DFT results

When TaNbCN in P4/mmm (+1.5% uniaxial deformation along [001]) is calculated with SCAN, the density of states within about 0.2 eV of the Fermi level is 0.385 states/eV per atom, the mean Fermi velocity is 8.480 10⁵ m/s, the energy relative to the unstrained cell is 4.534 meV/atom and the uniaxial stress, positive in tension is 8.630 GPa.

We ran LDA on Cs2Zn3N2Te in P6/mmm (remark: doubtful) and found that its hole mass (harmonic mean over directions) is 0.586 m_e.

When MnRu6Al in P4/mmm is calculated with GGA-PBE, the density of states within about 0.2 eV of the Fermi level is 1.154 states/eV per atom, the spin polarisation near the Fermi level is 7.21 % and the largest spin moment on one atom is 2.127 μB.

When Janus SnSSe in P3m1 (+3.6% uniaxial strain along [11-20]) is calculated with PBE+D3, the hole mass (harmonic mean over directions) is 0.743 m_e, the energy relative to the unstrained cell is 8.655 meV/atom and the uniaxial stress, positive in tension is 2.998 GPa.

When TaW3C2 in P63/mmc is calculated with SevenNet-0 (machine-learned potential), the bulk modulus is 181 GPa.

We ran MACE-MPA-0 (machine-learned potential) on TiSi2TaC4 in P3m1 and found that its volume is 12.1 Å³ per atom.

When Au3Al in Pm-3m is calculated with EAM (force field), the bulk modulus is 135 GPa.

When Mo2SSe3 in P-3m1 (P-3m1 chemical order, 5% hetero-pairs) is calculated with PBE+D2 (remark: doubtful: it includes the strain energy of another functional's geometry), the energy of formation is -0.71 eV per atom.

We ran GGA-PBEsol on Sr4AlSbO8 in C2/m (remark: doubtful: it includes the strain energy of another functional's geometry) and found that its energy of formation is -2.72 eV per atom.

When GeBi2Sb2Te7 in P3m1 (strained +0.75% in shear between [1-100] and [0001]) is calculated with HSE06@PBE (remark: doubtful: the step to a band edge, which was taken from another method's bands, may not hold here), the calculated smallest direct gap is 0.462 eV.

We ran GGA-PBEsol on CuAu2Sb2 in I4/mmm and found that its energy of formation is 0.30 eV per atom.

We ran GLLB-SC on a two-dimensional crystal of SnGeTe2 and found that its calculated smallest direct gap is 1.207 eV.

When Ca2Cu6P5 in I4/mmm ((001)-plane biaxial strain: -2%) is calculated with GGA-PBE (remark: doubtful), the mean in-plane stress, positive in tension is -3.347 GPa.

When Sc2InN3 in P-3m1 (+3% biaxial strain in the (0001) plane) is calculated with LDA, the strain normal to the (0001) plane is -1.661 %.

When CdAl2O4 in I-4 (pressurized to 4 GPa) is calculated with HSE06@PBE, the calculated smallest direct gap is 4.927 eV.

When fluorite CaF2 ((001) biaxial strain, ε∥ = -3%, ε⊥ = 0) is calculated with GGA-PBEsol, the mean distance to the nearest neighbour is 2.303 Å, the shortest distance from F to its first shell of neighbours is 2.303 Å and the longest distance from F to its first shell of neighbours is 2.303 Å.

We ran LAK on Gd2AsO2 in I4/mmm and found that its volume is 19.4 Å³ per atom.

When TiTaAl6 in P4/mmm is calculated with GGA-PBEsol, the lowest optical phonon at the zone centre (negative if imaginary) is 139.9 cm⁻¹.

We ran GGA-PBEsol on KAs4O6I in P6/mmm (remark: doubtful: it includes the strain energy of another functional's geometry) and found that its energy of formation is -1.32 eV per atom.

We ran GLLB-SC on BaFBr in P4/nmm (keeping the BaFCl lattice) and found that its calculated smallest direct gap is 8.050 eV. In the lab, unstrained BaFBr (P4/nmm) shows a band gap of 8.3 eV (excitation spectrum threshold).

When Cs2PtBr3F3 in Fmm2 is calculated with LDA (remark: doubtful: it includes the strain energy of another functional's geometry), the energy of formation is -1.79 eV per atom.

When Sr2NiTeO6 in P4/mcc is calculated with r²SCAN (remark: not the ground state; doubtful: it includes the strain energy of another functional's geometry), the energy of formation is -2.00 eV per atom.

When NiSn3Sb in P4_2/mnm is calculated with GGA-PBE, the net moment is 0.00 μB per atom.

We ran LDA on BiSe in P21/c and found that its energy of formation is -0.13 eV per atom. As measured, BiSe (P-3m1) has a formation enthalpy of -44 kJ/mol (298.15 K, solution calorimetry).